We ran GW (G0W0@PBE) on CsCl-type rubidium iodide and found that its theoretical smallest direct gap is 5.696 eV. In experiments on RbI (Fm-3m), the band gap is 5.8 eV. We ran LDA (VWN) on ZnSe (zinc selenide) [#129] and found that its theoretical smallest direct gap is 1.479 eV. In experiments on ZnSe (F-43m), the band gap is 2.58 eV (298 K, direct). We ran BLYP+D3(BJ) on theta-alumina (+0.8% uniaxial strain along [010]) and found that its theoretical smallest direct gap is 5.337 eV. Experimentally, unstrained Al2O3 (α, R-3c) has a band gap of 8.7 eV (single crystal). We ran PW91 on cuprite cuprous oxide and found that its theoretical smallest direct gap is 0.481 eV. As measured, it has a band gap of 2.1 eV (298 K).